Task: estimate the r2SCAN+SOC result for CoO2Pd delafossite (+2.4% (0001) biaxial strain).
Answer: volume per atom 11 Å3/atom

Task: estimate the PET-OMAD-S (machine-learned potential) result for La3LuS4 (Cmmm).
Answer: volume per atom 23 Å3/atom

Task: estimate the PBEsol result for rhombohedral zinc tin nitride (ZnSnN2) (R-3m, no. 166).
Answer: volume per atom 11 Å3/atom

Q: What does PBEsol give for BaLa2Ag (P4mm)?
A: The volume per atom is 34 Å3/atom.

Task: estimate the LDA result for HfIrAl (F-43m).
Answer: volume per atom 19 Å3/atom

Q: What does LDA give for rhombohedral aluminium carbide (R-3m, no. 166)?
A: The volume per atom is 11 Å3/atom.
Measurements on Al4C3 (R-3m) find a volume of 11.42 Å³/atom (diffraction).

Task: estimate the MACE-MPA-0 (machine-learned potential) result for tetragonal AuBaIn5 (P4/mmm, no. 123).
Answer: volume per atom 28 Å3/atom

Task: estimate the N12 result for triclinic S8SnTiWZr (P-1, no. 2).
Answer: volume per atom 21 Å3/atom